Simulation summary

| crystal | space group | system | method | result | measured |
|---|---|---|---|---|---|
| BiSbTe3 | - | Sn_{Bi} in a sheet, 1 out of 4 | PBE | unit-cell parameter a 4.358 angstrom; b-axis lattice constant 7.538 angstrom; height difference Δz between the highest and lowest atoms 7.524 angstrom; mean dopant-site bond length (CN = 6) 3.123 angstrom; relative change in area per atom -0.675 % | - |
| In3Au2Sb | R3m | at a (0001) biaxial strain of +2%, indices referred to the ordered structure's axes | PBEsol | unit-cell parameter a 4.727 angstrom; cell parameter along the c axis 22.59 angstrom | - |
| Ta2GaBiSe8 | P2 | - | PBE+D3(BJ) | unit-cell parameter a 5.866 angstrom; b-axis lattice constant 7.900 angstrom; cell parameter along the c axis 6.346 angstrom; theoretical density 7.186 g/cm³; average distance from each atom to its closest neighbor 2.548 angstrom; lattice parameter β (conventional cell) 91.49 ° | - |
| Al2BAs3 | P3m1 | P_{As} (next to 1 B), 1 out of 12 | PBEsol | unit-cell parameter a 3.790 angstrom; cell parameter along the c axis 9.460 angstrom; average distance from the impurity site to its closest neighbour 1.971 angstrom; volume change per atom -1.083 % | - |
| ferroelectric lithium tantalate | R3c | N_{O}, 4.17% N doping | PBEsol | unit-cell parameter a 5.152 angstrom; cell parameter along the c axis 13.81 angstrom; mean dopant-site bond length (CN = 4) 2.124 angstrom; volume change per atom 0.546 % | - |
| β-Si3N4 | P63/m | O substituting for N (site 1 of 2), 1 in 24 | PBEsol | unit-cell parameter a 7.590 angstrom; cell parameter along the c axis 2.950 angstrom; mean dopant-site bond length (CN = 3) 1.802 angstrom; volume change per atom 0.361 % | - |
| silver oxide | P42/nnm | Zn_{Ag}, (001)-oriented, in-plane biaxial strain of -0.8%, 1 of 16 sites doped | PBEsol | unit-cell parameter a 4.671 angstrom; cell parameter along the c axis 4.658 angstrom; mean dopant-site bond length (CN = 2) 1.823 angstrom; volume change per atom -3.252 % | - |
| MoSSe | Cm | vanadium-for-Mo substitution (next to 2 S and 4 Se), 1 out of 8 | PBE+D3(BJ) | unit-cell parameter a 25.23 angstrom; b-axis lattice constant 3.218 angstrom; cell parameter along the c axis 5.569 angstrom; mean dopant-site bond length (CN = 6) 2.426 angstrom; volume change per atom -0.836 % | - |
| C15 Zn2Hf | Fd-3m | - | PBE | unit-cell parameter a 7.342 angstrom | a = 7.32 Å (diffraction) |
| full-Heusler Co2MnSi | - | Al_{Si}, 1 out of 8 | PBEsol | unit-cell parameter a 5.567 angstrom; mean dopant-site bond length (CN = 8) 2.451 angstrom; volume change per atom 0.413 % | - |
| GaAl5N6 | P31m | - | PBEsol | unit-cell parameter a 5.409 angstrom; cell parameter along the c axis 5.025 angstrom; theoretical density 3.764 g/cm³; average distance from each atom to its closest neighbor 1.895 angstrom; mean bond length at the Al site for 4-fold coordination 1.895 angstrom | - |
| ordered Ga0.25Al0.75As | P2/m | Pb_{Al} (site 3 of 3), 1 out of 12 | PBE | unit-cell parameter a 6.180 angstrom; b-axis lattice constant 3.837 angstrom; cell parameter along the c axis 6.609 angstrom; mean dopant-site bond length (CN = 6) 2.877 angstrom; volume change per atom 3.248 % | - |
| BiSbSeTe2 | R3m | Hf_{Sb}, 1 out of 7 | rev-vdW-DF2 | unit-cell parameter a 4.293 angstrom; cell parameter along the c axis 30.12 angstrom; mean dopant-site bond length (CN = 6) 2.817 angstrom; volume change per atom 0.103 % | - |
| PtSSe | - | ultrathin sheet | PBEsol | unit-cell parameter a 3.614 angstrom; height difference Δz between the highest and lowest atoms 2.525 angstrom | - |
| Cd5MgSe6 | P3m1 | - | r²SCAN | unit-cell parameter a 4.321 angstrom; cell parameter along the c axis 21.11 angstrom | - |
| Pt2Th | Fd-3m | Sr_{Th}, 1 out of 8 | r²SCAN | unit-cell parameter a 7.798 angstrom; mean dopant-site bond length (CN = 16) 3.275 angstrom; volume change per atom -0.117 % | - |